DFT results

| crystal | symmetry | case | theory | remark | result | observed |
|---|---|---|---|---|---|---|
| vanadium iron oxide VFeO3 | R3c, No. 161 | - | LDA | doubtful | density of states within about 0.4 eV of the Fermi level 0.774 states/eV per atom; spin polarisation near the Fermi level -81.95 %; largest spin moment on one atom 3.545 μB | - |
| zinc-blende cadmium selenide | F-43m, No. 216 | - | rVV10 | - | volume 30.0 Å³ per atom | CdSe (P63mc): volume = 28.05 Å³/atom (diffraction) |
| zirconium tin selenide ZrSn2Se6 | R-3, No. 148 | - | rVV10 | - | density of states within about 0.2 eV of the Fermi level 0.344 states/eV per atom | - |
| cesium lithium palladium oxide CsLiPdO2 | C2/m, No. 12 | - | HSE06 | - | formation energy -1.15 eV per atom | - |
| beryllium cadmium selenide BeCdSe2 | Pmn2_1, No. 31 | - | PET-OMat-S (machine-learned potential) | - | elastic Debye temperature 262.4 K | - |
| cobalt silver carbide Co3AgC | Pm-3m, No. 221 | - | HSEsol | doubtful | bulk modulus 185 GPa | - |
| IrPS | P2_13, No. 198 | - | SevenNet-0 (machine-learned potential) | - | volume 15.4 Å³ per atom | - |
| zirconium titanium oxide ZrTi2O | Cmmm, No. 65 | - | HSE06 | - | volume 14.6 Å³ per atom | - |
| calcium magnesium copper phosphide Ca3Mg2Cu2P4 | P-3m1, No. 164 | - | PBEsol+SOC | doubtful: the gap is so narrow that the bands may be inverted | hole mass (harmonic mean over directions) 0.219 m_e | - |
| Na2CaSnBr6 | R3 | - | r2SCAN+SOC | - | formation energy -1.75 eV per atom | - |
| Pd-Cu-Zn compound Pd2CuZn | C2/m, No. 12 | - | HSE06 | without LO-TO splitting | highest zone-center phonon 234 cm⁻¹ | - |
| strontium barium bromide SrBaBr2 | R-3m, No. 166 | fixed SrCaBr2 cell | LDA (VWN) | - | computed band gap 0.00 eV | - |
| rubidium scandium telluride RbScTe2 | R-3m, No. 166 | uniaxial [1-100] strain of -0.5% | r2SCAN | - | mean transverse strain 0.129 % | - |
| lanthanum indium iron oxide La2InFeO6 | R-3, No. 148 | - | SevenNet-l3i5 (machine-learned potential) | not the ground state | elastic constant C44 31.16 GPa; Poisson's ratio (Hill average) 0.361; longitudinal speed of sound in a polycrystal 4.872 km/s; transverse speed of sound in a polycrystal 2.275 km/s; elastic Debye temperature 320.5 K | - |
| aluminum phosphate (AlPO4) | Cmmm, No. 65 | - | r2SCAN | - | formation energy -2.60 eV per atom | AlPO4 (berlinite, P3121): formation enthalpy = -1733.4 kJ/mol (298.15 K) |
| Hf3ZrC2N2 | P4mm, No. 99 | fixed Hf3TiC2N2 cell | WC | - | computed band gap 0.00 eV | - |
| HfSeH2 | Pmn2_1, No. 31 | - | r2SCAN | - | formation energy -0.86 eV per atom | - |
| cesium zinc arsenide CsZnAs | C2/m, No. 12 | - | PBEsol+D3 | - | volume 30.8 Å³ per atom | - |
| Ti3Mo3Ge2Si | P-62m, No. 189 | uniaxial [0001] strain of -2% | LAK | - | volume 15.7 Å³ per atom | - |
| MgCd3S2Se2 | R3m | +1% biaxial strain in the (0001) plane | r2SCAN | without LO-TO splitting | highest zone-center phonon 299 cm⁻¹ | - |
| nickel magnesium antimonide Ni2MgSb | Fm-3m, No. 225 | - | HSE06 | - | volume 14.2 Å³ per atom | volume = 13.84 Å³/atom (diffraction) |
| dimolybdenum carbide (Mo2C) | P-3m1, No. 164 | - | HSE06 | - | lowest optical phonon at the zone centre (negative if imaginary) 209.6 cm⁻¹ | - |
| Ga2SbTe3Se | Cm, No. 8 | - | PBEsol | - | volume 28.4 Å³ per atom | - |
| B33 HfPt | Cmcm, No. 63 | - | HSE06 | doubtful: it includes the strain energy of another functional's geometry | formation energy -1.28 eV per atom | formation enthalpy = -226 kJ/mol (experimental value quoted from Gachon et al.) |
| strontium calcium sulfide SrCa3S4 | P4/mmm, No. 123 | under uniaxial strain of +1.5% in the [110] direction, other dimensions fixed | r2SCAN+D3(BJ) | - | energy relative to the unstrained cell 2.199 meV/atom; uniaxial stress, positive in tension 1.904 GPa | - |
| Rb3AuCl2 | Immm | - | SG4 | - | hole mass (harmonic mean over directions) 1.506 m_e | - |
| sodium lithium selenide Na3LiSe2 | P-4m2, No. 115 | - | r2SCAN | - | computed band gap 2.93 eV | - |
| NaLaGeO4 | P4/nmm | - | r2SCAN | - | hole mass (harmonic mean over directions) 1.550 m_e | - |
| HfSc2Cu3Al6 | C2/m | - | PBEsol | - | longitudinal speed of sound in a polycrystal 6.132 km/s; transverse speed of sound in a polycrystal 3.673 km/s; elastic Debye temperature 482.3 K | - |
| Cd3Ag3Al2 | P-62m | - | PBEsol | - | bulk modulus 78 GPa | - |
| LuCuOS | P4/nmm | at 5 GPa | DD-RSH-CAM | - | computed band gap 3.42 eV | - |
| Ta-W-Ti compound TaW2Ti | Imm2, No. 44 | - | r2SCAN | - | density 15.03 g/cm³; mean distance to the nearest neighbour 2.719 Å; lattice constant a 3.190 Å; lattice constant b 4.530 Å; lattice constant c 9.120 Å; mean distance from the Ti site to its 8 nearest neighbours 2.807 Å | - |